GW (G0W0@PBE) predicts that 1T-SnSSe has a computed band gap of 1.30 eV. When SnSSe (alloy, P-3m1) is measured, the band gap is 1.59 eV (nanostructure, diffuse reflectance).

r2SCAN meta-GGA gives HfSi [Cmmm] (remark: without LO-TO splitting) a highest zone-center phonon of 320 cm⁻¹.

r2SCAN meta-GGA gives LaTaSe4 [Cmc21] (at 1.5 GPa) a computed smallest direct gap of 0.220 eV.

GGA-PBEsol gives ScPb2SbO6 [P4/mmm] (-2% uniaxial strain along [110]) a lattice constant a of 5.678 Å, a lattice constant c of 4.089 Å, a density of 8.531 g/cm³, a mean distance to the nearest neighbour of 2.150 Å, a shortest distance from Sc to its first shell of neighbours of 2.037 Å and a longest distance from Sc to its first shell of neighbours of 2.106 Å.

r2SCAN meta-GGA gives a nanosheet of TaWS4 a density of states within about 0.2 eV of the Fermi level of 0.353 states/eV per atom.

r2SCAN meta-GGA predicts that HfZrTi2O8 [P2] has a computed smallest direct gap of 3.245 eV.

PBE+D3(BJ) predicts that NaGa4 [I4/mmm] (-1.2% biaxial strain in the (001) plane) has a volume of 19.3 Å³ per atom. Experiment gives unstrained NaGa4 (I4/mmm) a volume of 20.17 Å³/atom (diffraction).

PET-OMAD-S (machine-learned potential) predicts that CuSe3 [P4/mmm] has a formation energy of 0.09 eV per atom.